DFT-PBEsol predicts that the (1 0 0) surface of ordered W0.5Mo0.5 (Cmmm) (9.4 Å slab) has a density of states N(E) averaged over approximately EF ± 0.2 eV of 1.004 states/eV per atom.

DFT-PBEsol gives a slab model of the (010) surface of Pt3Sc2Si2 (thickness of about 9 Å, with substitution of the outermost Sc by Zr) an average nearest-neighbor distance of 2.542 Å, a thickness t measured between outermost atomic centres of 7.300 Å and a distance from a substituent to the closest unsubstituted atom of the slab of 2.760 Å.

hybrid DFT (HSE06) gives the (11-20) surface of MgCaTe2 (P3m1) (11.8 Å slab) a calculated minimum direct band gap of 3.244 eV.

DFT (r2SCAN) gives a Nb_Hf center (site 2 of 2) in HfWO4 (Pmmm) (substituted fraction x = 1/6) (remark: doubtful: the cells may differ in a second way, such as a distortion that only some of them made, so their differences needn't come from the stated change) a lattice parameter a of 3.024 Å, a lattice parameter b of 6.857 Å, a unit-cell edge length c of 6.865 Å, a mean dopant–neighbour distance over the 6 closest atoms of 1.982 Å and a ΔV/V (per-atom volumes) of -0.327 %.

DFT-PBEsol gives the (1 1 0) surface of WGeSi (P4/mmm) (6.9 Å slab) (remark: doubtful) a density of states N(E) averaged over approximately EF ± 0.2 eV of 0.665 states/eV per atom.

DFT-PBE gives Sb5As3 (R3m) a GH of 22.91 GPa, a VRH-averaged elastic modulus E of 56.68 GPa, a highest Gamma-point phonon wavenumber of the calculated cell of 184.1 cm-1 and a mixing energy relative to Sb and As in the R-3m structure of 10.06 meV per atom.

DFT-PBEsol gives the (1 1 0) surface of GaLu2Mg (Fm-3m) (10.0 Å slab) an average nearest-neighbor distance of 3.012 Å, a film thickness (nucleus to nucleus) of 8.746 Å and a minimum atomic pair distance r_min of 2.942 Å.

AM05 gives CuY (Pm-3m) a density of states N(E) averaged over approximately EF ± 0.4 eV of 0.700 states/eV per atom, a GH of 41.19 GPa, a VRH-averaged elastic modulus E of 106.2 GPa, a single-crystal elastic constant C11 of 130.9 GPa, a single-crystal elastic constant C12 of 60.44 GPa and a single-crystal elastic constant C44 of 45.72 GPa. In experiments on CuY (Pm-3m), the C11 is 113.4 GPa (300 K, experiment quoted from Morris et al. 2004), the C12 is 48.4 GPa (300 K, experiment quoted from Morris et al. 2004) and the C44 is 32.3 GPa (300 K, experiment quoted from Morris et al. 2004).

HSE06@PBE gives a neutral Se vacancy (site 5 of 5) in MgCdZn3Se5 (Imm2) (30-atom cell) a calculated maximum bandgap in the neighbourhood of the Fermi energy of 2.128 eV and a calculated energy gap between occupied and unoccupied states of 2.128 eV.

SevenNet-0+D3(BJ) (machine-learned potential) gives NbTaY2O8 (P2) a transverse sound velocity vt of the polycrystalline aggregate of 3.126 km s⁻¹ and a Debye temperature (elastic) of 449.6 K.

MACE-MPA-0 (machine-learned potential) predicts that Al10RuTi5 (P4mm) has a bulk modulus K of 131 GPa.

DFT-PBEsol predicts that the (10-10) surface of hcp palladium (14.1 Å slab) has an average nearest-neighbor distance of 2.685 Å, a film thickness (nucleus to nucleus) of 12.12 Å and a minimum atomic pair distance r_min of 2.670 Å.